First-principles data

| Formula | Space group | Case | Method | Remark | Computed bandgap [eV] | measured |
|---|---|---|---|---|---|---|
| Au2Al | Cmc21 | - | PBEsol | - | 0.00 | Au2Al (phase not stated): band gap 0 eV (metallic, no gap) |
| Ag$_{2}$PdPt | P4/mmm | - | HSEsol | - | 0.00 | - |
| LiO | P4$_{2}$/mnm | under uniaxial strain of +1.6% in the [100] direction | HSE06 | - | 5.54 | unstrained LiO (P63/mmc): optical gap 3.0 eV (powder, 295 K, UV/Vis diffuse reflectance) |
| FePd$_{3}$ | I4/mmm | - | HISS | - | 0.00 | FePd3 (Pm-3m): band gap 0 eV (a metal, no gap) |
| Ge$_{3}$Ru$_{2}$ | P$\bar{4}$c2 | (001) plane strained biaxially by -1.5% | PBEsol | - | 0.45 | unstrained Ge3Ru2 (tetragonal high-temperature phase, P-4c2): band gap 0.34 eV (high-temperature phase, gap derived from resistivity, resistivity vs temperature) |
| RbScTe2 | R-3m | - | r²SCAN | - | 1.20 | - |
| Mg$_{2}$STe$_{3}$Zn$_{2}$ | Pmm2 | - | DD-r²SCANH+SOC | - | 2.47 | - |
| NiAs-type MgTe | P6$_{3}$/mmc | (11$\bar{2}$0) plane strained biaxially by +3% | HISS+SOC | - | 1.47 | unstrained MgTe (phase not stated): band gap 3.49 eV |
| AgInSnTe3Se | P1 | - | HSE06 | - | 1.37 | - |
| CN$_{3}$Nb$_{2}$V$_{2}$ | P2/m | - | HSE06 | - | 0.00 | - |
| AsBa | P$\bar{6}$m2 | fixed BaSb cell | HSE06 | - | 0.59 | - |
| Al$_{2}$SSe$_{3}$Tl$_{2}$ | P3m1 | - | optPBE-vdW | doubtful: the gap is so narrow that the bands may be crossed or inverted | 0.06 | - |
| cubic SrF2 | Fm-3m | +4.5% shear strain between [001] and [110] | DD-RSH-CAM | - | 12.90 | - |
| Ge$_{3}$Lu$_{4}$O$_{14}$Si | R$\bar{3}$m | - | DD-r²SCANH+SOC | - | 6.76 | - |
| Sr2Sn | Fm-3m | at 2 GPa | PBEsol | - | 0.32 | - |
| Cd4SSeTe2 | P3m1 | - | r²SCAN | - | 0.58 | - |
| Au$_{2}$Ge$_{2}$La | I4/mmm | - | r²SCAN | - | 0.00 | - |
| HfAlSi | P-62m | - | r²SCAN | - | 0.00 | - |
| Ca$_{2}$O$_{3}$S$_{3}$ScW | P1 | - | HSE06 | doubtful: a missing or small moment may come from starting with too little spin, or none | 0.00 | - |
| Fe$_{3}$O$_{6}$V | R3 | - | BEEF-vdW | not the ground state | 0.00 | - |
| Ti2Nb4C3 | P-3m1 | - | r²SCAN | - | 0.00 | - |
| FrRbSe$_{4}$ | C2/m | - | r²SCAN | doubtful: it relaxed to a cell whose proportions differ from the given one's by over 8% | 0.00 | - |
| OsPTa | P$\bar{6}$2m | - | LDA | - | 0.00 | - |
| BaSrTe$_{2}$ | P4/mmm | uniaxial strain ∥ [001]: +2%, transverse dimensions constant | HSE06 | - | 2.45 | - |
| Hg$_{2}$SeTe$_{3}$Zn$_{2}$ | P3m1 | -2.4% biaxial (10$\bar{1}$0) strain at constant perpendicular cell length | PBEsol | - | 0.00 | - |
| GaInO$_{4}$Zn | R3m | under uniaxial strain of -4.5% in the [11$\bar{2}$0] direction | LC-ωPBE | - | 8.39 | unstrained GaInO4Zn (R-3m): band gap 3.27 eV (powder, optical gap) |
| InNOZn | Pmc2$_{1}$ | - | SCAN | - | 0.41 | - |
| F$_{3}$Na$_{2}$Rb | Immm | - | SCAN+rVV10 | - | 6.41 | - |
| La$_{2}$RhSe | R$\bar{3}$m | - | PBEsol | - | 0.00 | - |
| AgCuIn$_{2}$Ni$_{2}$ | P3m1 | - | HSEsol | - | 0.00 | - |
| AsB$_{2}$P | P3m1 | (3+3) SL | HSE06 | - | 1.52 | - |
| MgSe$_{2}$Zn | P$\bar{4}$m2 | - | r²SCAN | - | 2.44 | - |